DFT-PBEsol run on YGaAlN3 (Cm) finished: a-axis length = 5.810 Å, lattice constant b = 10.18 Å, c = 5.166 Å, theoretical density = 4.951 g/cm³, mean nearest-neighbour (NN) spacing = 1.964 Å, interaxial angle β in the conventional cell = 90.09 deg
PET-OMat-S+D3(BJ) (machine-learned potential) run on Mo4SSe7 (P3m1) finished: average volume per atom = 19.5 Å^3/atom
DFT-PBE run on HfSi5C6 (P3m1) finished: average electron effective mass = 0.94 m_e
PET-OMat-S (machine-learned potential) run on MgZnO2 (R-3m), ε_[11-20] = +1.5%, uniaxial finished: strain energy per atom = 1.434 meV/atom, σ (uniaxial, tension positive) = 3.085 GPa
DFT-PBEsol run on ZnAuCu (Imma) finished: D(E) averaged from about 0.2 eV below to about 0.2 eV above EF = 0.328 states/eV per atom
PBE+D3(BJ) run on Hf3ZrS6Se2 (Cm), under biaxial strain of +2.4% in the (100) plane finished: longest Hf bond length in the first coordination shell = 2.675 Å, lattice strain perpendicular to the (100) planes = -0.969 %
DFT-PBEsol run on ScMg2Se3F (P-6m2), (0001) plane strained biaxially by +3%, remaining dimensions unchanged finished: mean nearest-neighbour (NN) spacing = 2.608 Å, min. Sc–1NN distance = 2.253 Å, longest Sc bond length in the first coordination shell = 2.253 Å
DFT-PBEsol run on ferroelectric LiTaO3 (R3c), +2.4% biaxial strain in the (0001) plane finished: average volume per atom = 10.9 Å^3/atom [experiment: unstrained LiTaO3 (R3c): volume = 10.57 Å³/atom (293 K, diffraction)]